DFT results

Calculations on Ce2TeI2 (R-3m) with r2SCAN+rVV10 (remark: the magnetic order is undecided) yield a max. atomic moment of 1.14 μB, a μ0M of 0.15 T, a magnitude of the spin polarization at the Fermi level of 55 % and a ferromagnetic stabilization energy relative to the lowest competing magnetic order of 0.0 meV per magnetic atom.

With r2SCAN+U, we obtain for Lu2Mn2O7 (Fd-3m) a max. atomic moment of 2.69 μB, a μ0M of 0.59 T and a ferromagnetic stabilization energy relative to the lowest competing magnetic order of 5 meV per magnetic atom. In the lab, it shows a saturation moment per atom of 0.4727 μB (powder, 5 K, magnetization versus field).

Calculations on NaPd7 (P63/mmc) with r²SCAN (remark: the magnetic order is undecided) yield a max. atomic moment of 0.32 μB, a μ0M of 0.19 T, a magnitude of the spin polarization at the Fermi level of 40 % and a ferromagnetic stabilization energy relative to the lowest competing magnetic order of 3 meV per magnetic atom.

Calculations on Na2W2O7 (Pmma) with r²SCAN (remark: the magnetic order is undecided) yield a max. atomic moment of 0.76 μB, a μ0M of 0.07 T and a magnitude of the spin polarization at the Fermi level of 26 %.

With r²SCAN, we obtain for Mn3Ge2O10 (Cm) (remark: the magnetic order is undecided) a max. atomic moment of 2.54 μB, a μ0M of 0.19 T and a ferromagnetic stabilization energy relative to the lowest competing magnetic order of -13.8 meV per magnetic atom.

With r²SCAN, we obtain for L12 FePd3 (Pm-3m) a max. atomic moment of 3.57 μB, a μ0M of 0.90 T, a magnitude of the spin polarization at the Fermi level of 48 % and a ferromagnetic stabilization energy relative to the lowest competing magnetic order of 87 meV per magnetic atom. Experiment gives FePd3 (Pm-3m) an ordered moment of 2.7 μB (Cu3Au type, for Fe) and a saturation moment per atom of 1.1 μB (magnetic induction).

Calculations on NiRh2 (Immm) with r²SCAN yield a max. atomic moment of 0.82 μB, a μ0M of 0.51 T, a magnitude of the spin polarization at the Fermi level of 21 % and a ferromagnetic stabilization energy relative to the lowest competing magnetic order of 6 meV per magnetic atom.

Calculations on NaBa8Cu3(AsO4)7(SO4) (P1) with r2SCAN+U (remark: the magnetic order is undecided) yield a max. atomic moment of 0.71 μB, a μ0M of 0.01 T and a ferromagnetic stabilization energy relative to the lowest competing magnetic order of -6 meV per magnetic atom.

With r2SCAN+U, we obtain for W2SiO6 (P21/c) a max. atomic moment of 0.88 μB, a μ0M of 0.00 T and a ferromagnetic stabilization energy relative to the lowest competing magnetic order of -14 meV per magnetic atom.

Calculations on Mn3Ir5 (Cmmm) with r²SCAN yield a max. atomic moment of 3.51 μB, a μ0M of 0.22 T, a magnitude of the spin polarization at the Fermi level of 49 % and a ferromagnetic stabilization energy relative to the lowest competing magnetic order of -200 meV per magnetic atom.

With r²SCAN, we obtain for Ni5Pd3 (R-3m) a max. atomic moment of 0.92 μB, a μ0M of 0.57 T, a magnitude of the spin polarization at the Fermi level of 70 % and a ferromagnetic stabilization energy relative to the lowest competing magnetic order of 12 meV per magnetic atom.

With r²SCAN, we obtain for V7S13 (P1) a max. atomic moment of 1.76 μB, a μ0M of 0.29 T and a ferromagnetic stabilization energy relative to the lowest competing magnetic order of 10 meV per magnetic atom.

With r²SCAN, we obtain for MnPd3Cd2 (P2/m) a max. atomic moment of 4.23 μB, a μ0M of 0.00 T, a magnitude of the spin polarization at the Fermi level of 0.00 % and a ferromagnetic stabilization energy relative to the lowest competing magnetic order of -74 meV per magnetic atom.

With r²SCAN, we obtain for Y7MoSi8O28 (P1) (remark: the magnetic order is undecided) a max. atomic moment of 1.72 μB, a μ0M of 0.06 T and a ferromagnetic stabilization energy relative to the lowest competing magnetic order of 0.0 meV per magnetic atom.

Calculations on Ni3Pd (P4/mmm) with r²SCAN yield a max. atomic moment of 0.86 μB, a μ0M of 0.64 T, a magnitude of the spin polarization at the Fermi level of 75 % and a ferromagnetic stabilization energy relative to the lowest competing magnetic order of 18 meV per magnetic atom. In experiments on Ni0.75Pd0.25 (alloy, Fm-3m), the saturation moment per atom is 0.59 μB.

Calculations on MnTiN2 (I41/amd) with r²SCAN yield a max. atomic moment of 3.45 μB, a μ0M of 1.13 T, a magnitude of the spin polarization at the Fermi level of 13 % and a ferromagnetic stabilization energy relative to the lowest competing magnetic order of 9 meV per magnetic atom.

Calculations on FeCo2Ni2 (P4/mmm) with r²SCAN yield a max. atomic moment of 3.07 μB, a μ0M of 1.70 T, a magnitude of the spin polarization at the Fermi level of 49 % and a ferromagnetic stabilization energy relative to the lowest competing magnetic order of 27 meV per magnetic atom.

Calculations on CaV2O4 (I41/amd) with HSE06 yield a max. atomic moment of 1.55 μB, a μ0M of 0.00 T and a ferromagnetic stabilization energy relative to the lowest competing magnetic order of -4 meV per magnetic atom. Experiment gives CaV2O4 (monoclinic distorted CaFe2O4-type, P21/c) an ordered moment of 0.97 μB (single crystal, for V, 6 K, single-crystal neutron diffraction).

With r²SCAN, we obtain for AgSnF6 (P-1) a max. atomic moment of 0.62 μB, a μ0M of 0.00 T and a ferromagnetic stabilization energy relative to the lowest competing magnetic order of -2 meV per magnetic atom.

With r2SCAN+rVV10, we obtain for Mg2CoCuSb2 (P-4m2) a max. atomic moment of 0.95 μB, a μ0M of 0.00 T, a magnitude of the spin polarization at the Fermi level of 0.00 % and a ferromagnetic stabilization energy relative to the lowest competing magnetic order of -17 meV per magnetic atom.

With r2SCAN+U, we obtain for NiIn3V4O16 (C2/m) (remark: the magnetic order is undecided) a max. atomic moment of 1.02 μB, a μ0M of 0.04 T and a ferromagnetic stabilization energy relative to the lowest competing magnetic order of 0.0 meV per magnetic atom.

With r2SCAN+rVV10, we obtain for CoZn3 (I4/mmm) a max. atomic moment of 1.27 μB, a μ0M of 0.24 T, a magnitude of the spin polarization at the Fermi level of 58 % and a ferromagnetic stabilization energy relative to the lowest competing magnetic order of 11 meV per magnetic atom.

With r²SCAN, we obtain for CsSc9Ir8Pt4Al5Te2 (P3m1) (remark: the magnetic order is undecided) a max. atomic moment of 0.29 μB, a μ0M of 0.02 T, a magnitude of the spin polarization at the Fermi level of 37 % and a ferromagnetic stabilization energy relative to the lowest competing magnetic order of 0.0 meV per magnetic atom.

Calculations on LaBiMnO6 (P-31c) with r²SCAN yield a max. atomic moment of 2.49 μB, a μ0M of 0.00 T and a ferromagnetic stabilization energy relative to the lowest competing magnetic order of -9 meV per magnetic atom.

Calculations on CoPtHg8 (Pm-3m) with r²SCAN yield a max. atomic moment of 1.30 μB, a μ0M of 0.00 T, a magnitude of the spin polarization at the Fermi level of 0.00 % and a ferromagnetic stabilization energy relative to the lowest competing magnetic order of -51 meV per magnetic atom.

With r2SCAN+rVV10, we obtain for NaCrP (P4/nmm) a max. atomic moment of 2.71 μB, a μ0M of 0.00 T, a magnitude of the spin polarization at the Fermi level of 0.00 % and a ferromagnetic stabilization energy relative to the lowest competing magnetic order of -85 meV per magnetic atom.

Calculations on bunsenite (NiO) with r²SCAN yield a max. atomic moment of 1.57 μB, a μ0M of 0.00 T and a ferromagnetic stabilization energy relative to the lowest competing magnetic order of -168 meV per magnetic atom. As measured, it has an ordered moment of 2 μB (rock salt, for Ni).

With r2SCAN+U+rVV10, we obtain for CaPbBi2Mn4Al2O16 (Pm) (remark: the magnetic order is undecided) a max. atomic moment of 2.62 μB, a μ0M of 0.45 T and a ferromagnetic stabilization energy relative to the lowest competing magnetic order of -1 meV per magnetic atom.

With r2SCANh, we obtain for MgMnFeH6 (F-43m) a max. atomic moment of 4.17 μB, a μ0M of 0.00 T and a ferromagnetic stabilization energy relative to the lowest competing magnetic order of -16 meV per magnetic atom.

With r²SCAN, we obtain for ZrVGe (P4/nmm) a max. atomic moment of 0.94 μB, a μ0M of 0.00 T, a magnitude of the spin polarization at the Fermi level of 0.00 % and a ferromagnetic stabilization energy relative to the lowest competing magnetic order of -12 meV per magnetic atom.

With r²SCAN, we obtain for Co2IrPt (Pmma) a max. atomic moment of 2.20 μB, a μ0M of 1.15 T, a magnitude of the spin polarization at the Fermi level of 27 % and a ferromagnetic stabilization energy relative to the lowest competing magnetic order of 5 meV per magnetic atom.

Calculations on Ca2Ni3 (R-3m) with r²SCAN (remark: the magnetic order is undecided) yield a max. atomic moment of 0.34 μB, a μ0M of 0.05 T, a magnitude of the spin polarization at the Fermi level of 27 % and a ferromagnetic stabilization energy relative to the lowest competing magnetic order of 0.0 meV per magnetic atom.